At the DFT-PBEsol level, In3Rh4Ta (Pmmn) shows a volume of 16.1 Å³ per atom.
At the r²SCAN with spin-orbit coupling level, NbPtAl (F-43m) (temperature: 300, doping: 20) shows a conductivity mass with 10²⁰ electrons per cm³ at 300 K of 0.20 mₑ, a peak power factor with electrons at 300 K for 10 fs of 6.1 μW/(cm K²), a peak power factor with electrons at 300 K for 10 fs along the best axis of 6.1 μW/(cm K²), a conductivity mass with 10²⁰ holes per cm³ at 300 K of 0.30 mₑ, a peak power factor with holes at 300 K for 10 fs of 23.6 μW/(cm K²) and a peak power factor with holes at 300 K for 10 fs along the best axis of 23.6 μW/(cm K²).
At the DFT-HSE06 level, ScMgCuS3 (R3m) shows a calculated band gap of 1.43 eV.
According to DFT-r2SCAN, LiAsTeO6 (P42nm) has a shear modulus of 106 GPa and a Young's modulus of 264 GPa.
According to DFT-r2SCAN, CaNb2O6 (Pbcn) has a magnetic moment of 0.00 μB per atom.
According to DFT-HSE06, BiLuS3 (C2/m) has a calculated band gap of 2.38 eV.
At the DFT-PBEsol level, the (01-15) surface of Li2Ni2Ga2Si (R-3m) (no spin) shows a work function of 3.08 eV.
At the r²SCAN+rVV10 level, WGa2N4 (R-3) shows a calculated band gap of 2.63 eV.
According to r²SCAN+rVV10, Al2La8Ba2O3Te2 (I4/mmm) has a density of 6.14 g/cm³, a cohesive energy of 5.16 eV/atom and a states at Fermi level of 0.777 per eV per atom.
According to r²SCAN+rVV10, Y5As4Te (Immm) has a formation energy of -1.81 eV per atom.
According to DFT-PBEsol, Ti4LiS8 (F-43m) has a magnetic moment of 0.00 μB per atom.
At the r²SCAN+U+rVV10 level, Cu3O4 (C2/c) shows a calculated band gap of 0.23 eV.
According to DFT-r2SCAN, Gd16Si8O39 (P1) has a formation energy of -3.54 eV per atom.
At the r²SCAN+rVV10 level, α-La shows a volume of 36.6 Å³ per atom. Experimentally, it has a volume of 37.42 Å³/atom (diffraction).
At the DFT-r2SCAN level, RbKHfO2(O2) (P21/c) shows a density of 5.08 g/cm³ and an energy above competing phases of 43 meV/atom.
At the PBEsol, at the ground state's structure level, Gd3O(CO3)3(OH) (C2) shows an estimated depth of Ce³⁺'s 5d level below the conduction band of 0.83 eV.
At the r²SCAN+rVV10, against HSE06's band edges level, a H_i center in ReMo4TaS12 (P-6) shows a formation energy of interstitial H⁺ at the valence-band top of 1.16 eV.
According to DFT-r2SCAN, the (01-15) surface of Ca3(BO3)2 (R-3c) has a surface energy of 0.87 J/m².
According to r²SCAN+rVV10, In2SbSe2 (C2/m) has a volume of 28.2 Å³ per atom.
According to r²SCAN+rVV10, TaGaCs2Se4S (C2/m) has a magnetic moment of 0.00 μB per atom.
At the r²SCAN+rVV10 level, Cs2S6O19 (P-1) shows a mean surface energy of the equilibrium shape of 0.16 J/m², a share of the equilibrium shape on its main form of face of 25 %, a flatness of the equilibrium shape of 1.09, an elongation of the equilibrium shape of 1.32, a sphericity of the equilibrium shape of 0.86 and a formation energy of a 5 nm particle of -1.439 eV per atom.
According to DFT-r2SCAN, Ga2SrBaLi2N4 (P2_1) has a shear modulus of 50 GPa and a Young's modulus of 125 GPa.
At the r²SCAN+rVV10 level, AgNO3 (P4332) shows a density of 2.12 g/cm³ and a cohesive energy of 3.53 eV/atom. In experiments on AgNO3 (orthorhombic, Pbca), the density is 4.35 g/cm³.
According to G₀W₀@r²SCAN, half-Heusler NbRuSb (F-43m) (start: r²SCAN) has a least direct gap by G0W0 from r2SCAN of 1.76 eV and an excess of the least direct gap over the band gap by G0W0 from r2SCAN of 1.17 eV.
At the rev-vdW-DF2 level, Ti3AuCl5 (Cm) shows a formation energy of -1.36 eV per atom.
According to r²SCAN+rVV10, the (10-12) surface of BaAg2GeS4 (P3121) has a surface energy of 0.58 J/m².
At the DFT-r2SCAN level, Rh4Mg4ScLu (Cmmm) shows a volume of 17.1 Å³ per atom.
According to r²SCAN+U, Ba4Mn4CrO32S7 (P3) has a calculated band gap with spin-orbit coupling of 2.30 eV.
According to DFT-r2SCAN, Ru8Y3CsGe4Si2As2 (P4mm) has a formation energy of -0.64 eV per atom.
According to DFT-r2SCAN, the (121) surface of Y3ScAl4O12 (Pm) has a surface energy of 1.71 J/m².
At the r²SCAN+rVV10 level, Al2Te2S (Cc) shows a formation energy of -0.70 eV per atom.
At the RPBE level, the (010) epsilon-SnCu3 surface (Cmcm) (remark: on (010), next to Cu) shows a barrier to splitting adsorbed O2 in RPBE of 0.03 eV.